Computed values

- cubic perovskite CaTiO3, 8 GPa: PBE cell volume per atom 11.3 Å³/atom [measured: CaTiO3 (Pnma) at ambient pressure: volume 11.18 Å³/atom (diffraction)]